Compound  Symmetry  Case  Functional  Calculated band gap [eV]  experiment
Pb3VPO8  R3m  -  rev-vdW-DF2  3.09  -
monoclinic AlGaO3  Cm  +1.5% biaxial strain in the (001) plane  HSE06@PBE  4.81  AlGaO3 (alloy, R-3c): band gap = 6.45 eV (film, XPS energy-loss onset)
rhombohedral NaHF2  R-3m  -  HSE06@PBE  9.09  -
orthorhombic AlGa2PAs2  Imm2  +2.4% uniaxial strain along [001]  PBE  0.93  -
KNa2PS4  I-42m  -  HSE06@PBE  3.77  -
InGaN2  P3m1  -  HSE03  1.34  In0.5Ga0.5N (alloy, wurtzite, P63mc): band gap = 1.75 eV (film, 295 K, optical absorption)
monoclinic GeSi2N4  P2_1/m  +0.8% biaxial strain in the (001) plane  HSE06@PBE  4.76  -
SrAg2Hg  Cmcm  -  BLYP  0.00  -
TaVO5  P21/m  +2.4% biaxial strain in the (001) plane  PBEsol  1.54  -
monoclinic NbTa2HfN4  P2/m  -  PBEsol  0.00  -
La2Ti2O7  Cmc21  -  HSE06  4.45  La2Ti2O7 (P21): optical gap = 4.0 eV
monoclinic Ni2RuPdGe2Si2  Pm  at 10 GPa  PBE  0.00  -